crystal; symmetry; case; measured; method; calculated band gap [eV]
PbCdSn2Te4; P2/m, #10; under uniaxial strain of -1.6% in the [001] direction; -; BEEF-vdW; 0.00
BaO3; Aea2, #41; at 5 gigapascals; -; optB88-vdW; 2.35
LiIn2NbO6; R3, #146; -; -; HSE; 4.47
BaLaAl2O6; Fm-3m, #225; -; -; OFR2; 0.00
V5RhZn2; P-4m2, #115; -; -; HISS; 0.00
NbW2MoB4; Amm2, #38; -; -; MS-PBEl; 0.00
Nb2TaMo; C2/m, #12; -; -; GGA-PBEsol; 0.00
Li6AsSb; P-6m2; -; -; HSE12s; 0.84
B1 CsI; -; -; CsI (Pm-3m): band gap = 6.4 eV (host lattice of activated phosphor); GW (G0W0@r²SCAN); 6.27
TaV2Ru; F-43m; -; -; HSE; 0.00
CsCl-type TiAl; -; -; TiAl (P4/mmm): band gap = 0 eV (metallic, no gap); LDA; 0.00
HfPt5Al4; P4/mmm, #123; -; -; HSE; 0.00